GdScO3 (P63cm)
functional: DFT-r2SCAN
shear modulus: 73 GPa
elastic modulus: 189 GPa

pyrochlore Y2Ge2O7 (Fd-3m)
functional: DFT-r2SCAN
shear modulus: 124 GPa
elastic modulus: 312 GPa

Zr6NiGa2 (P-62m), (10-11) surface
functional: DFT-r2SCAN
surface energy σ: 1.89 J m⁻²

NiPd2Sn4 (C2/m)
functional: DFT-r2SCAN
Allen-Dynes logarithmic average frequency ωln calculated with the r2SCAN functional: 10.8 meV
product λ⟨ω²⟩ of EPC constant and mean square phonon frequency: 60 meV²

InSiTe3 (R-3)
functional: r2SCAN+rVV10
shear modulus: 15 GPa
elastic modulus: 39 GPa

BaBi2O4 (C2/m)
functional: DFT-HSE06
computed smallest valence-to-conduction band separation at the same k-point: 4.05 eV
ρ: 6.49 g/cc
ΔE vs. competing phases: -35 meV per atom

ZnBeTe2 (P-4m2)
functional: DFT-HSE06
computed Eg: 2.57 eV

AgAsO3 (R-3), (0001) surface
functional: DFT-r2SCAN
surface energy σ: 0.54 J m⁻²

indium monosulfide (P63/mmc), gap: HSE06, wavelength: 589, thickness: 500
functional: r2SCAN with spin-orbit coupling, by independent particles and with the shift to HSE06's gap, at long wavelengths
long-wavelength refractive index (IPA + SOC): 2.55
zero-frequency IPA birefringence including spin–orbit interaction: 0.128

KPrTe4 (P4/nbm)
functional: DFT-r2SCAN
ρ: 5.30 g/cc
ΔE vs. competing phases: -3 meV per atom

Zr2P (P-62m), (11-21) surface
functional: DFT-r2SCAN
surface energy σ: 1.70 J m⁻²

Gd3CdAlS7 (P63)
functional: DFT-r2SCAN
remark: the magnetic order is undecided
largest local moment: 6.98 μB
saturation magnetization: 0.00 T
energy advantage of parallel spin alignment over the best alternative arrangement: -1 meV per magnetic atom

Ba3In (P63/m), (12-31) surface
functional: DFT-r2SCAN
remark: perhaps lowered by a distortion
surface energy σ: 0.44 J m⁻²

ScFe4Si2 (Pnnm), no spin
functional: DFT-r2SCAN
ρ: 6.30 g/cc
crystal binding energy relative to isolated atoms: 4.71 eV per atom
D(EF): 1.45 per eV per atom

MgCd2Se3 (Cmc21), temperature: 600, bands: hse06, carriers: electrons, doping: 19
functional: AMSET without the carriers' screening of phonons (r2SCAN's bands fitted to HSE06's, with spin-orbit coupling)
electron mobility at 600 K (AMSET): 89 cm2/V·s
second-best-axis μn at 600 K computed with AMSET: 92 cm2/V·s
POP share of the total electron scattering rate at 600 K (pure crystal): 96 %
polar optical phonon scattering rate of electrons in the pure crystal at 600 K: 107.9 per ps
electron mobility at n = 10¹⁹ cm⁻³ and 600 K (AMSET): 71 cm2/V·s
electrical conductivity at an electron concentration of 10¹⁹ cm⁻³ and 600 K (AMSET): 113 S/cm

Ho3Pd2Ga9 (Immm)
functional: DFT-r2SCAN
remark: 4f moments left out
net spin moment: 0.00 μB per atom

BaZn2O3 (Immm)
functional: DFT-HSE06
computed smallest valence-to-conduction band separation at the same k-point: 3.68 eV
computed Eg (with SOC): 3.14 eV
ρ: 6.57 g/cc
ΔE vs. competing phases: 44 meV per atom

Ni4Nb2O9 (P-3c1)
functional: r2SCAN+U
formation energy per atom: -2.06 eV per atom

CaPtSi3 (I4mm)
functional: DFT-PBEsol
net spin moment: 0.00 μB per atom

double perovskite Ba2MgTeO6, start: r²SCAN
functional: G0W0@r2SCAN
lowest direct r2SCAN+G0W0 bandgap: 4.92 eV
energy of the minimum direct gap above Eg in r²SCAN-based G₀W₀: 0.00 eV

NaSc2S3 (C2/m), spin-orbit: if heavy
functional: DFT-r2SCAN
Allen-Dynes logarithmic average frequency ωln (r2SCAN, any SOC correction included): 22.8 meV
electron–phonon coupling constant times mean square phonon energy (r2SCAN, including any spin–orbit correction): 221 meV²

bcc iron (Im-3m)
functional: r2SCAN, with independent particles
film extinction coefficient at 365 nm: 2.83
refractive index n of the film at 365 nm: 3.15

Hg2ZnSe3 (Cc)
functional: Boltzmann equation in r2SCAN+rVV10
mean relative phonon linewidth at room temperature (dispersion-corrected r2SCAN): 8.4 %

Sc6S5 (C2/m)
functional: anisotropic Eliashberg theory in r2SCAN
superconducting transition temperature from anisotropic Eliashberg theory in r2SCAN, including any correction for spin-orbit coupling: 0.2 K

Cs2SnAs2 (Ibam)
functional: r2SCANh
εs: 10.3

Ti3CN2 (Immm)
functional: revTPSS
net spin moment: 0.00 μB per atom

HoFeCoGe2 (I-4m2)
functional: DFT-r2SCAN
average volume per atom: 16.2 Å3/atom

monoclinic Nb6C5 (C2/m)
functional: DFT-r2SCAN
average volume per atom: 12.2 Å3/atom
expt.: volume 12.00 Å³/atom (diffraction)

calcium selenite (R-3)
functional: DFT-r2SCAN
bulk modulus: 50 GPa

NiRhB (C2/m), (20-1) surface, no spin
functional: DFT-r2SCAN
surface energy σ: 2.09 J m⁻²

NaCuSe2 (P21/c)
functional: r2SCAN+rVV10
ρ: 4.85 g/cc
ΔE vs. competing phases: 40 meV per atom
crystal binding energy relative to isolated atoms: 3.23 eV per atom

orthorhombic Y2TiO5 (Pnma)
functional: an optimally tuned hybrid (PBE-based, with a spin-orbit correction)
offset of the lowest direct gap above the band gap, calculated with the optimally tuned hybrid: 0.13 eV